zinc-blende BeS in F-43m (+1.6% uniaxial strain along [111]) was studied in DFT-PBEsol, where its a-axis lattice constant equals 4.868 Å, its calculated density equals 2.365 g cm⁻³, its average nearest-neighbour interatomic distance equals 2.103 Å, its shortest Be–neighbor distance in the first coordination shell equals 2.103 Å, its d_max from Be to its first coordination shell equals 2.122 Å and its average lateral strain equals -0.263 %. Experimentally, unstrained BeS (cubic, F-43m) has a density of 2.36 g/cm³ (298 K). Experimentally, unstrained BeS (zincblende, F-43m) has a = 4.85 Å (298 K).
Within DFT-PBEsol, AlB2-type vanadium diboride is found to have an a-axis lattice constant of 2.983 Å, a c-axis length of 2.988 Å, a calculated density of 5.233 g cm⁻³, an average nearest-neighbour interatomic distance of 1.908 Å and an average nearest-neighbor distance around V (CN = 12) of 2.280 Å. In the lab, VB2 (P6/mmm) shows a = 2.998, c = 3.055 Å (C32 (AlB2 type)) and a density of 5.05 g/cm³.
LaRbS2 in R-3m, No. 166 was studied in DFT-PBEsol, where its a-axis lattice constant equals 4.266 Å, its c-axis length equals 22.64 Å, its calculated density equals 4.028 g cm⁻³ and its average nearest-neighbour interatomic distance equals 3.001 Å. Experimentally, LaRbS2 (R-3m) has a = 4.292, c = 22.89 Å (α-NaFeO2 type, X-ray diffraction).
fluorite ceric oxide (under an applied pressure of 6 GPa) was studied in DFT-PBEsol, where its a-axis lattice constant equals 5.346 Å, its calculated density equals 7.484 g cm⁻³, its average nearest-neighbour interatomic distance equals 2.315 Å, its shortest Ce–neighbor distance in the first coordination shell equals 2.315 Å, its d_max from Ce to its first coordination shell equals 2.315 Å and its volumetric change equals -2.868 %. In experiments on CeO2 (cubic, Fm-3m) at ambient pressure, the density is 7.13 g/cm³ (polycrystal, 294 K). In experiments on CeO2 (fluorite, Fm-3m) at ambient pressure, a = 5.411 Å (powder, after six TPR/OSC redox cycles, XRD).
Within DFT-PBEsol, AlYN2 in P3m1, No. 156 (biaxial ε∥ = -3%, (0001) plane) is found to have an a-axis lattice constant of 3.358 Å, a c-axis length of 5.598 Å, a calculated density of 4.371 g cm⁻³, an average nearest-neighbour interatomic distance of 1.967 Å, a shortest Al–neighbor distance in the first coordination shell of 1.864 Å and a d_max from Al to its first coordination shell of 2.011 Å.
Within DFT-PBEsol, stishovite (silicon(IV) oxide) (under uniaxial strain of -2.4% in the [110] direction) is found to have an a-axis lattice constant of 4.141 Å, a c-axis length of 2.702 Å, a calculated density of 4.308 g cm⁻³, an average nearest-neighbour interatomic distance of 1.767 Å, a shortest Si–neighbor distance in the first coordination shell of 1.761 Å and a d_max from Si to its first coordination shell of 1.806 Å. In experiments on unstrained SiO2 (P42/mnm), a = 4.179, c = 2.665 Å (powder). In experiments on unstrained SiO2 (stishovite, P42/mnm), the density is 4.28 g/cm³ (calculated from X-ray cell).
Bi2Mg2Ba in P-3m1, No. 164 was studied in DFT-PBEsol, where its a-axis lattice constant equals 4.852 Å, its c-axis length equals 8.167 Å, its calculated density equals 6.023 g cm⁻³ and its average nearest-neighbour interatomic distance equals 3.069 Å. When it is measured, a = 4.86, c = 8.22 Å (diffraction) and the density is 5.95 g/cm³ (Al2CaSi2 type, X-ray density).
Within DFT-PBEsol, zinc-blende aluminum monophosphide is found to have an a-axis lattice constant of 5.467 Å, a calculated density of 2.355 g cm⁻³ and an average nearest-neighbour interatomic distance of 2.367 Å. Measurements on it find a = 5.46 Å (300 K) and a density of 2.401 g/cm³ (zincblende).
Within DFT-PBEsol, Pt2Si (diplatinum silicide) in I4/mmm, No. 139 (biaxial ε∥ = +1.5%, (001) plane) is found to have an a-axis lattice constant of 3.987 Å, a c-axis length of 5.841 Å, a calculated density of 14.96 g cm⁻³, an average nearest-neighbour interatomic distance of 2.471 Å, a shortest Pt–neighbor distance in the first coordination shell of 2.471 Å and a d_max from Pt to its first coordination shell of 2.920 Å. As measured, unstrained Pt2Si (tetragonal, I4/mmm) has a = 3.933, c = 5.91 Å. As measured, unstrained Pt2Si (α, ZrH2 type, I4/mmm) has a density of 15.196 g/cm³ (at 34 at.% Si, X-ray density).
Within DFT-PBEsol, Zn2MgSSe2 in I-4m2, No. 119 is found to have an a-axis lattice constant of 3.973 Å, a c-axis length of 17.06 Å, a calculated density of 4.255 g cm⁻³ and an average nearest-neighbour interatomic distance of 2.414 Å.
hexagonal magnesium diboride (biaxial ε∥ = -0.8%, (11-20) plane) was studied in DFT-PBEsol, where its a-axis lattice constant equals 3.049 Å, its c-axis length equals 3.464 Å, its calculated density equals 2.722 g cm⁻³, its average nearest-neighbour interatomic distance equals 1.996 Å, its shortest Mg–neighbor distance in the first coordination shell equals 2.464 Å and its d_max from Mg to its first coordination shell equals 2.476 Å. When unstrained MgB2 (AlB2 type, P6/mmm) is measured, the density is 2.55 g/cm³ (theoretical density). When unstrained MgB2 (P6/mmm) is measured, a = 3.085, c = 3.521 Å (polycrystal, 298 K, sintered 660 C 48 h, XRD Rietveld refinement).
Within DFT-PBEsol, Cu3Au-type Ir3Hf is found to have an a-axis lattice constant of 3.923 Å, a calculated density of 20.76 g cm⁻³ and an average nearest-neighbour interatomic distance of 2.774 Å. In the lab, it shows a = 3.933 Å.
cubic barium dichloride in Fm-3m, No. 225 (under an applied pressure of 2 GPa) was studied in DFT-PBEsol, where its a-axis lattice constant equals 7.118 Å, its calculated density equals 3.835 g cm⁻³, its average nearest-neighbour interatomic distance equals 3.082 Å, its shortest Cl–neighbor distance in the first coordination shell equals 3.082 Å, its d_max from Cl to its first coordination shell equals 3.082 Å and its volumetric change equals -5.063 %. In experiments on BaCl2 (Pnma) at ambient pressure, the density is 3.9 g/cm³ (298 K). In experiments on BaCl2 (fluorite, Fm-3m) at ambient pressure, a = 7.34 Å.
Zn3V in Pm-3m, No. 221 was studied in DFT-PBEsol, where its a-axis lattice constant equals 3.765 Å, its calculated density equals 7.685 g cm⁻³, its average nearest-neighbour interatomic distance equals 2.663 Å, its shortest V–neighbor distance in the first coordination shell equals 2.663 Å and its d_max from V to its first coordination shell equals 2.663 Å. As measured, it has a = 3.848 Å (diffraction).
Within rev-vdW-DF2, graphite (carbon) in P63/mmc, No. 194 is found to have an a-axis lattice constant of 2.465 Å, a c-axis length of 6.580 Å, a calculated density of 2.304 g cm⁻³, an average nearest-neighbour interatomic distance of 1.423 Å, a shortest C–neighbor distance in the first coordination shell of 1.423 Å and a d_max from C to its first coordination shell of 1.423 Å. In experiments on it, a = 2.461, c = 6.709 Å (graphite, undoped, well-annealed natural graphite) and the density is 3.51 g/cm³ (lonsdaleite).
loellingite iron diarsenide (under uniaxial strain of -1.5% in the [100] direction) was studied in DFT-PBEsol, where its a-axis lattice constant equals 5.172 Å, its lattice parameter b equals 5.930 Å, its c-axis length equals 2.857 Å, its calculated density equals 7.795 g cm⁻³, its average nearest-neighbour interatomic distance equals 2.324 Å and its shortest As–neighbor distance in the first coordination shell equals 2.324 Å. Experiment gives FeAs2 (Pnnm) a = 5.291, b = 5.987, c = 2.88 Å (powder XRD, on the paper's own axes). Experiment gives unstrained FeAs2 (loellingite, Pnnm) a density of 7.4 g/cm³.
AlSrSiH in P3m1, No. 156 was studied in DFT-PBEsol, where its a-axis lattice constant equals 4.210 Å, its c-axis length equals 4.799 Å, its calculated density equals 3.239 g cm⁻³ and its average nearest-neighbour interatomic distance equals 2.116 Å. Measurements on it find a = 4.214, c = 4.952 Å (powder).
Within DFT-PBEsol, orthorhombic CaCl2 in Pnnm is found to have an a-axis lattice constant of 6.194 Å, a lattice parameter b of 6.411 Å, a c-axis length of 4.125 Å, a calculated density of 2.250 g cm⁻³ and an average nearest-neighbour interatomic distance of 2.716 Å. When CaCl2 (Pnnm) is measured, a = 6.261, b = 6.429, c = 4.167 Å (298 K, X-ray powder diffraction, on the paper's own axes) and the density is 2.15 g/cm³ (hydrophilite).
Within DFT-PBEsol, K4ZnAs2 in R-3m is found to have an a-axis lattice constant of 5.688 Å, a c-axis length of 26.72 Å, a calculated density of 2.474 g cm⁻³, an average nearest-neighbour interatomic distance of 2.896 Å, a shortest Zn–neighbor distance in the first coordination shell of 2.291 Å and a d_max from Zn to its first coordination shell of 2.291 Å. Measurements on K4ZnAs2 (R-3m) find a = 5.753, c = 26.866 Å (293 K, diffraction structure refinement).
Within DFT-PBEsol, V in Im-3m is found to have an a-axis lattice constant of 2.959 Å, a calculated density of 6.528 g cm⁻³, an average nearest-neighbour interatomic distance of 2.563 Å and an average nearest-neighbor distance around V (CN = 8) of 2.563 Å. In experiments on it, a = 3.023 Å (bcc, 298 K, X-ray diffraction) and the density is 6.11 g/cm³ (bcc).
Within DFT-PBEsol, MoTaN in R3m, No. 160 is found to have an a-axis lattice constant of 2.940 Å, a c-axis length of 14.98 Å, a calculated density of 12.92 g cm⁻³ and an average nearest-neighbour interatomic distance of 2.134 Å.
Within DFT-PBEsol, fcc Ca in Fm-3m is found to have an a-axis lattice constant of 5.455 Å, a calculated density of 1.640 g cm⁻³, an average nearest-neighbour interatomic distance of 3.857 Å and a d_min(Ca–any atom) of 3.857 Å. Measurements on it find a = 5.582 Å (α cF4) and a density of 1.54 g/cm³ (fcc, 293 K, macroscopic).
ZnCdS2 in P-4m2, No. 115 (under an applied pressure of 2 GPa) was studied in DFT-PBEsol, where its a-axis lattice constant equals 3.894 Å, its c-axis length equals 5.616 Å, its calculated density equals 4.718 g cm⁻³, its average nearest-neighbour interatomic distance equals 2.360 Å, its shortest S–neighbor distance in the first coordination shell equals 2.318 Å and its d_max from S to its first coordination shell equals 2.489 Å.
Within DFT-PBEsol, layered lithium cobalt dioxide is found to have an a-axis lattice constant of 2.815 Å, a c-axis length of 13.80 Å, a calculated density of 5.148 g cm⁻³, an average nearest-neighbour interatomic distance of 1.951 Å and an average nearest-neighbor distance around Co (CN = 6) of 1.908 Å. Measurements on it find a = 2.82, c = 14.06 Å (layered) and a density of 5.05 g/cm³ (layered rhombohedral).